Crystal; Symmetry; System; Theory; Remark; Result; expt.
magnesium hafnium niobium carbide (MgHfNbC); P2/m; -; MACE-MPA-0 (machine-learned potential); -; formation energy -0.42 eV per atom; -
cubic potassium hexabromostannate; Fm-3m; -; DFT (PBEsol); -; m_e* 0.28 m₀; -
silver indium selenide (AgInSe₂); Pm; Pm ordering, 67% unlike pairs; r2SCAN meta-GGA; doubtful: it includes the strain energy of another functional's geometry; ΔE vs. R3m order -70.04 meV/atom; -
intermetallic Zn₃Lu₄Ga; P4/mmm; -; PET-OMAD-S (machine-learned potential); -; bulk modulus 75 GPa; -
ordered Cs₀.₂₅Li₀.₇₅TaO₃; Im-3; -; DFT (PBEsol); -; bulk modulus 124 GPa; -
intermetallic W₆PtNi; P4/mmm; -; r2SCAN meta-GGA; -; average volume per atom 15.2 Å³ per atom; -
BaNbN₂O₈; P-3m1; -; r2SCAN meta-GGA; -; density of states within about 0.4 eV of the Fermi energy 0.200 states/eV per atom; -
In2Ga2STe5; Cm; -; HSE06 hybrid DFT; -; formation energy -0.44 eV per atom; -
Hf₆CN₂; P-31m; under biaxial strain of -1.5% in the (10-10) plane; r2SCAN+SOC; -; calculated band gap 0.00 eV; -
lanthanum hexaboride (LaB₆); Pm-3m; -; r2SCAN meta-GGA; -; bulk modulus 180 GPa; bulk modulus = 163.2 GPa (single crystal, 300 K, from measured elastic constants, sound velocity)
thallium indium fluoride (TlInF₆); R-3; constrained to the TlGaF₆ lattice; HSE06 hybrid DFT; doubtful; hole conductivity effective mass (directional harmonic mean) 1.835 m₀; -
ordered Cd₀.₅Hg₀.₂₅Zn₀.₂₅Te; Pm; -; r2SCAN meta-GGA; -; hole conductivity effective mass (directional harmonic mean) 0.180 m₀; -
intermetallic NbVRh₆; P-6m2; -; HSE06 hybrid DFT; -; calculated band gap 0.00 eV; -
As₂SO₂; C2; under biaxial strain of +4.5% in the (001) plane; GLLB-SC; -; hole conductivity effective mass (directional harmonic mean) 1.339 m₀; -
lead metaantimonate (PbSb₂O₆); P-31m; under biaxial strain of -3% in the (0001) plane; DFT-LDA; -; average volume per atom 14.0 Å³ per atom; unstrained PbSb2O6 (P-31m): volume = 14.49 Å³/atom (diffraction)
intermetallic Y₄Ni₄Ga; C2/m; -; DFT (PBEsol); -; bulk modulus 93 GPa; -
intermetallic Fe₃Co₄Sn₂; P-3m1; -; r2SCAN meta-GGA; -; "density of states within about 0.2 eV of the Fermi energy 0.445 states/eV per atom; spin polarization P close to the Fermi level -34.03 %; largest local magnetic moment (spin contribution) 3.072 μB"; -
RhC₆N₆H₃; P-31m; constrained to the CoC₆N₆H₃ lattice; DD-RSH-CAM; -; calculated band gap 9.81 eV; -
intermetallic MgSc₄Al₅; P4/mmm; under biaxial strain of +1.5% in the (001) plane; PET-MAD-S 1.6 (machine-learned potential); -; average volume per atom 19.3 Å³ per atom; -
Hg3Zn2S5; I-4m2; -; r2SCAN meta-GGA; -; "hole conductivity effective mass (directional harmonic mean) 0.201 m₀; median optical transition energy E_med 4.951 eV"; -
PbSnO3; R-3; -; r2SCAN+rVV10; -; "ρ 7.602 g/cm3; average nearest-neighbor distance 2.111 angstrom; unit-cell edge length a 5.454 angstrom; c lattice constant 19.02 angstrom; shortest Pb nearest-neighbor distance 2.278 angstrom"; PbSnO3 (phase not stated): density = 8.1 g/cm³
magnesium thallium selenide (MgTl₂Se₄); P-42m; -; DFT (PBEsol); doubtful: the gap is so narrow that the bands may be inverted; m_e* 0.05 m₀; -
ordered Cs₀.₅Rb₁.₅MnSb₂; Amm2; -; TASK; -; calculated band gap 0.00 eV; -
silver antimony sulfide (AgSbS₂); Pnma; -; GW (G0W0 from PBE); -; "calculated lowest direct bandgap 1.950 eV; median optical transition energy E_med 4.314 eV"; AgSbS2 (miargyrite, monoclinic, Cc): band gap = 1.72 eV (powder, diffuse reflectance spectroscopy)
intermetallic Sr₂PtAuZn₁₂; I4/mmm; -; DFT (PBEsol); -; frequency of the lowest Γ-point optical mode (negative values denote imaginary frequencies) -43.33 1/cm; -
intermetallic Ta₂Ru₅Co; P4/mmm; under biaxial strain of +3% in the (100) plane; r2SCAN meta-GGA; -; "c lattice constant 7.870 angstrom; ρ 13.29 g/cm3; average nearest-neighbor distance 2.678 angstrom; distance from ruthenium to the closest atom in its first coordination shell 2.661 angstrom; longest Ru bond length in the first coordination shell 2.835 angstrom; out-of-plane strain normal to (100) -3.552 %"; -
lanthanum nickel nitride (La₃NiN₃); P4/mmm; -; DFT (PBEsol); -; "density of states within about 0.2 eV of the Fermi energy 0.372 states/eV per atom; G_Hill 57.11 GPa; Hill-averaged Young's modulus 149.2 GPa; C11 208.2 GPa; C12 88.76 GPa; C13 69.10 GPa"; -
intermetallic FeGa₂Al₆; P-62m; -; r2SCAN meta-GGA; -; "density of states within about 0.2 eV of the Fermi energy 0.260 states/eV per atom; spin polarization P close to the Fermi level 3.32 %; G_Hill 44.32 GPa; Hill-averaged Young's modulus 114.1 GPa; C11 173.5 GPa; C12 66.06 GPa"; -
Ti4Te5S; C2/m; -; BEEF-vdW; -; density of states within about 0.2 eV of the Fermi energy 0.478 states/eV per atom; -
Hf3Rh; Pm-3n; -; PET-OMat-S (machine-learned potential); -; formation energy -0.30 eV per atom; -
In₃Al₂Ga₂P₂As₅; Cm; -; r2SCAN meta-GGA; -; "unit-cell edge length a 17.89 angstrom; lattice parameter b 4.099 angstrom; c lattice constant 10.04 angstrom; ρ 4.744 g/cm3; average nearest-neighbor distance 2.452 angstrom; β (conventional cell) 112.1 °"; -
intermetallic PtCu₂Al₃; P-3m1; -; MACE-MPA-0 (machine-learned potential); -; formation energy -0.48 eV per atom; -